When BaCuBi2 (space group P4/nmm) is calculated with r2SCAN+rVV10, the average volume per atom is 30.3 Å³/atom.
We ran r²SCAN on Mn$_{12}$Rh$_4$N (space group P2/m) and found that its average volume per atom is 13.6 Å³/atom.
We ran r²SCAN on BaSrH2Cl2 (space group P4mm) and found that its average volume per atom is 21.5 Å³/atom.
When Fe$_8$RuS$_8$ (space group Fm-3m) is calculated with r²SCAN, the average volume per atom is 16.2 Å³/atom.
We ran r²SCAN on La$_7$Rh$_{17}$P$_{12}$ (space group C2/m) and found that its average volume per atom is 16.8 Å³/atom.
When V$_2$Ir$_5$Pd (space group Amm2) is calculated with r²SCAN, the average volume per atom is 13.8 Å³/atom.
We ran r²SCAN on Y3PtAg2In3 (space group P-62m) and found that its average volume per atom is 22.7 Å³/atom.
In the lab, GeO2 (P42/mnm) shows a volume of 9.26 Å³/atom (diffraction). We ran r²SCAN on GeO$_2$ (space group Pbcn) and found that its average volume per atom is 9.2 Å³/atom.
When KScVCl$_6$ (space group P-31c) is calculated with r2SCAN+U+rVV10, the average volume per atom is 27.1 Å³/atom.
When TaNb$_3$Ir$_4$ (space group Pmma) is calculated with r²SCAN, the average volume per atom is 15.9 Å³/atom.
When Y$_2$AgNpO$_8$ (space group C2/m) is calculated with r²SCAN (remark: Its Ag is formally divalent, but has no moment here. Opposed spins weren't tried, and may lie lower and have a far wider gap, so this state and its values may be false), the average volume per atom is 14.4 Å³/atom.
When CdTiSiO5 (space group C2/c) is calculated with r²SCAN, the average volume per atom is 11.4 Å³/atom.
When ScCrMn (space group I212121) is calculated with r²SCAN, the average volume per atom is 18.0 Å³/atom.
When CuSbBO5 (space group C2/c) is calculated with r²SCAN, the average volume per atom is 10.4 Å³/atom.
When KBSe2 (space group R-3c) is calculated with r2SCAN+rVV10, the average volume per atom is 27.4 Å³/atom.
We ran r2SCAN+rVV10 on NaBiIn$_2$Cl$_6$ (space group P2$_1$/c) and found that its average volume per atom is 28.4 Å³/atom.